Simulation summary

## In₄PAsSb₂ [P1, No. 1]
LDA results
computed band gap: 0.00 eV

## SnZnS₂ [Pm, No. 6]
HSE06@PBE results
computed band gap: 0.96 eV

## Al₂GaN₃ [P-3m1, No. 164]
LDA results
computed band gap: 1.81 eV
experiment: Al2GaN3 (alloy, P63mc): band gap 4.87 eV (film, optical transmittance and reflectance)

## GeScGaS4 [I-4m2]
PBE results
computed band gap: 0.00 eV

## NbTa₂TiC₄ [C2/m, No. 12], +2% uniaxial strain along [100]
PBEsol results
computed band gap: 0.00 eV

## ReMoSe₄ [P-6m2, No. 187], at 3 GPa
r2SCAN+rVV10 results
computed band gap: 0.00 eV

## aluminum antimonate (AlSbO₄) [P3₁21, No. 152], +3% biaxial strain in the (0001) plane, other dimensions held
HSE06@PBE results
computed band gap: 4.40 eV

## AlInCu₂O₄ [P2/m, No. 10]
GW (G0W0 from PBEsol) results
computed band gap: 2.25 eV

## zinc silicate phase II, -1% biaxial strain in the (001) plane
GLLB-SC results
computed band gap: 5.09 eV
experiment: unstrained Zn2SiO4 (willemite, R-3): band gap 5.4 eV

## SnSiO₄ [C2, No. 5]
HSE06@PBE results
computed band gap: 4.66 eV

## antimony selenide (Sb₂Se₃) [Pnma, No. 62], +3% uniaxial strain along [010]
HSE06@PBE results
computed band gap: 1.10 eV
experiment: unstrained Sb2Se3 (orthorhombic, Pnma): band gap 1.2 eV

## Zn₃Sr₂BaO₆ [C2, No. 5]
HSE06 results
computed band gap: 4.04 eV

## HfWO4 [P4/mmm], +1.5% uniaxial strain along [001], other dimensions held
PBE results
computed band gap: 0.00 eV

## In₂SbCl [Pmn2₁, No. 31], +2% uniaxial strain along [010], other dimensions held
HSE06@PBE results
computed band gap: 0.52 eV

## Al₃Zr₃C₅ [P6₃/mmc, No. 194], at 6 GPa
LAK results
computed band gap: 0.00 eV
experiment: Al3Zr3C5 (P63/mmc) at ambient pressure: band gap 0 eV (metallic, no gap)

## MnCdSeTe [Cm, No. 8], -1.5% biaxial strain in the (001) plane
LDA results
computed band gap: 0.21 eV

## PdSiAs [F-43m, No. 216]
PBEsol results
computed band gap: 0.00 eV

## TlSbO₃ [R-3, No. 148]
LDA results
remark: doubtful: it relaxed to a cell whose proportions differ from the given one's by over 8%
computed band gap: 1.98 eV

## ScBi₂SbSe₂Te₄, two-dimensional (2D) nanosheet
HSE06 results
computed band gap: 1.31 eV

## scandium aluminate (ScAlO₃) [R32, No. 155], +1.5% uniaxial strain along [0001]
SCAN results
computed band gap: 5.06 eV

## cubic perovskite barium ruthenate [Pm-3m, No. 221], on the lattice of SrRuO3
PBEsol results
computed band gap: 0.00 eV

## monoclinic indium monoselenide
HSE06@PBE results
computed band gap: 1.09 eV
experiment: InSe (phase not stated): band gap 1.27 eV (single crystal, n-type, long-wavelength photoresponse cut-off, photocurrent spectrum cut-off)

## In₂GaBN₄ [Pm, No. 6]
PBE results
computed band gap: 0.46 eV

## rock-salt lead telluride, +2% uniaxial strain along [001]
HSE06@PBE results
computed band gap: 1.16 eV
experiment: unstrained PbTe (Fm-3m): band gap 0.29 eV (powder, diffuse reflectance)

## PbCsBr₂I [Pmmm, No. 47], on the lattice of CsPbCl2I
HSE06@PBE results
computed band gap: 3.02 eV

## Cu2O [Pn-3m]
LDA results
computed band gap: 0.54 eV
experiment: band gap 2.2 eV (direct)

## Pd₃Ge [Fm-3m, No. 225], at 15 GPa
WC results
computed band gap: 0.00 eV

## Na6SiWO8 [P2], -0.5% biaxial strain in the (100) plane
r2SCAN0 results
computed band gap: 5.57 eV

## ZnHgSeTe [R3m, No. 160]
r2SCAN0+D4 results
computed band gap: 1.31 eV

## AlScYN₃ [Imm2, No. 44]
TASK results
computed band gap: 1.42 eV

## WTaN₂ [Pmm2, No. 25], -3% biaxial strain in the (100) plane
r2SCAN results
computed band gap: 0.00 eV

## matlockite (PbFCl) [P4/nmm], at 4 GPa
PBE0@PBE results
computed band gap: 5.14 eV
experiment: PbFCl (P4/nmm) at ambient pressure: optical gap 4.59 eV (single crystal, transmission edge)